C10H7NO2 (P-1): theory against experiment

Volume. Calculations give 9.54 Å³/atom with r²SCAN+rVV10. Measurements give 10.24 Å³/atom (193 K, diffraction).